CuScGe (space group P-62m) by PBEsol, Reuss's bound at 300 K -> Reuss bulk modulus at 300 K by PBEsol 111.4 GPa
ScAgO2 (space group P6_3/mmc) by r2SCAN, averaged at 300 K -> mean hole mass 2.03 mₑ
Ba2OTe (space group P4/nmm), gap: HSE06, wavelength: 589, thickness: 500 by an independent-particle absorption spectrum with spin-orbit coupling (r2SCAN, with HSE06's shift) -> calculated height of the onset of absorption above the band gap with spin-orbit coupling 0.22 eV, refractive index at 589 nm with spin-orbit coupling 2.34, birefringence at 589 nm with spin-orbit coupling 0.098
BaLiSb (space group P6_3/mmc) by HSE -> calculated band gap 1.26 eV
YNiGe3 (space group Cmmm) by r²SCAN -> root-mean-square Fermi velocity 6.85 10⁵ m/s, ratio of the highest to the lowest plasma frequency 1.90
MgLi2B2 (space group P-6m2) by r²SCAN -> volume 13.6 Å³ per atom
KCl2F (space group P-6m2) by HSE -> electronic permittivity 2.26, lowest optical vibration at Γ 67 cm⁻¹, highest vibration at Γ, with the longitudinal shift 499 cm⁻¹
AlLaH6 (space group R-3), temperature: 300, bands: hse06, carriers: holes, doping: 19 by perturbation theory (r2SCAN) -> electronic permittivity, as AMSET was given it 5.6
Nb3Al2Li3O12 (space group R-3) by HSE -> calculated band gap 4.37 eV
RuYP (space group P4/nmm) by GGA-PBEsol -> net magnetic moment 0.00 μB per atom
BeNaAs2 (space group P4/nmm) by r2SCAN+rVV10, from the optical spectrum -> plasma energy of the free electrons 6.64 eV
ordered K0.5Na0.5CdP (space group Pmma) by HSE -> calculated least direct gap 0.94 eV
Ba4PtS3 (space group P4/mmm) by r²SCAN -> volume 33.0 Å³ per atom
SrBi5 (space group P4/mmm) by r2SCAN, for the best-conducting or the mean polarisation -> energy of the lowest plasmon for the best-conducting or the mean polarisation 5.82 eV
CsIO2F2 (space group Pca2_1) by r2SCAN+rVV10 -> density 4.61 g/cm³, energy above competing phases -15 meV/atom, cohesive energy 3.22 eV/atom
alpha-sodium hexafluoroarsenate by r²SCAN -> formation energy -2.58 eV per atom
PtF4 (space group Fdd2) by r²SCAN -> volume 12.7 Å³ per atom [expt.: volume = 12.71 Å³/atom (293 K, diffraction)]
Sr7W4O19 (space group C2/m), no spin by r²SCAN -> volume 13.2 Å³ per atom
HfK2Se3 (space group C2/c) by r2SCAN+rVV10 -> formation energy -1.55 eV per atom
Zn2BO4H (space group P2_1) by a fit to the RPA's screening (on r2SCAN's bands) -> inverse range of the screening 1.38 Å⁻¹
ZrCdRbF7 (space group Cmcm) by r²SCAN -> volume 16.1 Å³ per atom
NiAsP7 (space group C2/m), temperature: 300 by Boltzmann equation in PET-MAD, on a structure that the potential relaxed and DFT didn't -> share of the lattice thermal conductivity that is tunnelling between modes at 300 K by the Boltzmann equation in a learned potential 1 %, share of the heat-carrying phonons' scattering that is by four-phonon collisions at 300 K by the Boltzmann equation in a learned potential 6 %, free path beyond which half of the heat is carried at 300 K by the Boltzmann equation in a learned potential 89.0 nm
TcWSb (space group F-43m) by optB86b-vdW -> density 11.68 g/cm³, energy above competing phases 254 meV/atom, states at Fermi level 0.16 per eV per atom
GaCuSi2As4 (space group I-42m) by a calculation of effective masses (r2SCAN on HSE06's structure, without spin-orbit coupling) -> mean hole mass 0.30 mₑ, density-of-states mass of the electrons 0.29 mₑ, electron mass in the lightest direction 0.17 mₑ, electron mass in the heaviest direction 0.21 mₑ, electrons' distance to the next band at their edge 1.09 eV, density-of-states mass of the holes 0.85 mₑ
YIr2Si2 (space group I4/mmm) by GGA-PBEsol -> density 10.89 g/cm³, states at Fermi level 0.39 per eV per atom
Ni2CeBaP2 (space group P-3m1) by phonons alone in PBEsol, at 300 K -> mean free path of electrons at 300 K 6.5 nm
NiCu5Al6 (space group P-3m1) by r²SCAN -> net magnetic moment 0.00 μB per atom
GaErCa (space group Pnma) by r²SCAN -> density 5.71 g/cm³, energy above competing phases 23 meV/atom, states at Fermi level 0.01 per eV per atom
Ir2Tc (space group P2/m) by r²SCAN -> net magnetic moment 0.00 μB per atom
ZrSrK2F8 (space group I4/mmm) by r²SCAN -> calculated least direct gap 6.28 eV
TlSr2N (space group Cmcm) by r²SCAN -> share of sunlight that a flat surface absorbs 53 %, plasmonic quality −ε1/ε2 at 633 nm 0.00, reflectance at 633 nm 43 %, transmittance of daylight through a film 10 nm thick 48 %
NaSc(SO4)2 (space group P3) by r2SCAN+rVV10 -> energy above competing phases 39 meV/atom